{"formula": "ordered TiSe0.5S0.5(100) surface", "sg": "No. 44", "case": "9.9 Å film", "xc": "DFT-PBEsol", "mean nearest-neighbour (NN) spacing [angstrom]": 2.463, "geometric slab thickness excluding atomic radii [angstrom]": 8.966, "minimum interatomic distance [angstrom]": 2.398}
{"formula": "Zr(111) surface", "sg": "No. 225", "case": "7.7 Å film", "xc": "DFT-PBEsol", "calculated VBM–CBM gap [eV]": 0.0, "experiment": "bulk Zr (P63/mmc): band gap 0 eV (a metal, no gap)"}
{"formula": "orthorhombic Ni2Ge", "xc": "DFT-r2SCAN", "average DOS within approximately ±0.4 eV of the Fermi level [states/eV per atom]": 0.464}
{"formula": "half-Heusler ScAuSn(110) surface", "case": "11.3 Å film", "xc": "DFT-PBEsol", "surface energy γ [J m⁻²]": 1.5}
{"formula": "WGeSi", "sg": "I4mm", "case": "(110) surface, 11.5 Å film", "xc": "DFT-PBEsol", "surface energy γ [J m⁻²]": 2.3}
{"formula": "InSe", "sg": "No. 160", "case": "sheet, 1 layer", "xc": "PBE0@PBE", "calculated VBM–CBM gap [eV]": 3.1, "experiment": "InSe (gamma, layered, R3m): optical gap 1.9 eV (few layers, 2 layers, photoluminescence)"}
{"formula": "Ni3IrGe2Si2(100) surface", "sg": "No. 107", "case": "4.6 Å film", "xc": "DFT-PBE", "mean nearest-neighbour (NN) spacing [angstrom]": 2.367, "geometric slab thickness excluding atomic radii [angstrom]": 2.495, "minimum interatomic distance [angstrom]": 2.318}
{"formula": "geikielite (MgTiO3)", "sg": "No. 148", "case": "(0001) face, 9.2 Å film", "xc": "PBE+U", "ionization potential (IP) [eV]": 5.8}
{"formula": "BaGa2As2(010) surface", "sg": "No. 14", "case": "19.7 Å film", "xc": "PBE+D3(BJ)", "calculated direct band gap [eV]": 0.903}
{"formula": "Al2InGa3As2N4", "sg": "P1", "xc": "PET-MAD-S 1.6 (machine-learned potential)", "mean atomic volume [Å³ per atom]": 15}
{"formula": "Hf2SSe2Te", "sg": "No. 6", "xc": "DFT (LDA)", "remark": "doubtful", "average DOS within approximately ±0.2 eV of the Fermi level [states/eV per atom]": 0.120}
{"formula": "inverse perovskite Sc3AlN", "case": "antimony-on-aluminum substitution (Sb_Al), 1 in 7", "xc": "DFT-PBEsol", "lattice parameter along the a axis [angstrom]": 4.377, "mean dopant-site bond length (CN = 12) [angstrom]": 3.124, "atomic volume change ΔΩ/Ω0 [%]": 0.105}
{"formula": "CaC2-I", "sg": "I4/mmm", "case": "(110) surface, 10.8 Å film", "xc": "LAK", "EA [eV]": 3.2}
{"formula": "Ti3Cu2Al2", "sg": "No. 107", "case": "platinum-on-copper substitution (Pt_Cu) (site 2 of 2), 25% Pt", "xc": "WC", "average DOS within approximately ±0.4 eV of the Fermi level [states/eV per atom]": 0.755}
{"formula": "ordered Sc0.75In0.25N", "sg": "No. 12", "case": "gallium-on-indium substitution (Ga_In), 1 in 4", "xc": "DFT (LDA)", "calculated widest gap in the density of states around EF [eV]": 0.517, "calculated HOMO-LUMO energy gap ΔEHL [eV]": 0.517}
{"formula": "WSeS", "sg": "No. 187", "case": "neutral vacancy on the tungsten sublattice (V_W) (next to 3 S and 3 Se), 36-atom cell", "xc": "r²SCAN+D3(BJ)", "average nearest-neighbor outward relaxation at the defect site [angstrom]": 0.014, "largest host-atom relaxation distance [angstrom]": 0.146}
{"formula": "PtPdSe2S2", "sg": "No. 4", "case": "neutral vacancy on the selenium sublattice (V_Se) (site 1 of 2), 24-atom cell", "xc": "HSE06@PBE", "calculated widest gap in the density of states around EF [eV]": 0.399, "calculated HOMO-LUMO energy gap ΔEHL [eV]": 0.399}
{"formula": "Mg2SiGeO6", "sg": "No. 8", "case": "neutral fluorine at an interstitial site (F_i), 30-atom cell, from the pure elements", "xc": "DFT-PBEsol", "E_form [eV]": 0.6}
{"formula": "Zr4CoAu", "sg": "I422", "case": "(100) surface, 6.7 Å film", "xc": "DFT-PBE", "work function φ [eV]": 3.1}
{"formula": "PtS2", "sg": "P-3m1", "xc": "PBE+D3(BJ)", "lowest Γ-point phonon frequency excluding acoustic modes (imaginary reported as negative) [cm⁻¹]": 293.0}
{"formula": "HfSSe", "case": "neutral vacancy on the selenium sublattice (V_Se) in a sheet, 36-atom cell", "xc": "DFT-PBEsol", "remark": "doubtful", "net spin magnetic moment per cell [μ_B]": 0.453, "maximum site-projected spin moment [μ_B]": 0.035}
{"formula": "Ti3SiC4", "sg": "No. 215", "xc": "DFT-PBEsol", "hole effective mass (harmonic mean over directions) [m_e]": 1.240, "modulus of rigidity (Hill average) [GPa]": 47.09, "E_Hill [GPa]": 129.9, "highest phonon frequency at q = 0 for the cell used in the calculation [cm⁻¹]": 721.5, "excess enthalpy over a mechanical mixture of F-43m SiC and F-43m TiC [meV/atom]": 130.7, "Poisson's ratio (Voigt–Reuss–Hill average)": 0.379}
{"formula": "Zr3TiO8", "sg": "I-42m", "case": "neutral Li interstitial, 24-atom cell, from the pure elements", "xc": "SevenNet-0 (machine-learned potential)", "E_form [eV]": 0.2}
{"formula": "Sb2Te3(100) surface", "sg": "No. 71", "case": "4.3 Å film", "xc": "DFT (LDA)", "calculated VBM–CBM gap [eV]": 0.0, "experiment": "bulk Sb2Te3 (layered quintuple-layer structure, R-3m): band gap 0.2 eV (scanning tunneling spectroscopy)"}
{"formula": "SnMgO2", "sg": "Aem2", "case": "sheet, 3 layers", "xc": "rev-vdW-DF2", "EA [eV]": 3.8}
{"formula": "FeCoB2", "sg": "No. 26", "xc": "DFT-PBEsol", "lattice parameter along the a axis [angstrom]": 3.005, "unit-cell parameter b [angstrom]": 3.909, "cell parameter along the c axis [angstrom]": 5.192, "density [g/cc]": 7.428, "mean nearest-neighbour (NN) spacing [angstrom]": 1.951, "minimum interatomic distance [angstrom]": 1.823}
{"formula": "WSiC2", "sg": "No. 156", "case": "neutral vacancy on the carbon sublattice (V_C) (next to 4 W), 32-atom cell, from the pure elements", "xc": "rSCAN", "remark": "doubtful: it includes the strain energy of another functional's geometry", "E_form [eV]": 0.1}
{"formula": "LaTaN2F2", "sg": "Cmc21", "case": "(110) surface, 3.7 Å film", "xc": "DFT-PBE", "mean nearest-neighbour (NN) spacing [angstrom]": 2.040, "geometric slab thickness excluding atomic radii [angstrom]": 5.276, "minimum interatomic distance [angstrom]": 1.874}
{"formula": "MgZn3O4", "sg": "Cm", "case": "(010) surface, 4.9 Å film", "xc": "RPBE", "EA [eV]": 3.1}
{"formula": "GeSiCSn", "sg": "R3m", "case": "(11-20) surface, 11.2 Å film", "xc": "DFT-PBE", "work function φ [eV]": 4.3}
{"formula": "SnGe2Si3N8", "sg": "No. 6", "case": "carbon-on-nitrogen substitution (C_N) (site 2 of 8), 12.5% C", "xc": "DFT-PBE", "remark": "doubtful", "calculated widest gap in the density of states around EF [eV]": 0.733}
{"formula": "B-Ta2O5", "xc": "HSEsol", "calculated direct band gap [eV]": 4.776, "experiment": "Ta2O5 (Amm2): band gap 4.0 eV (powder, diffuse reflectance)"}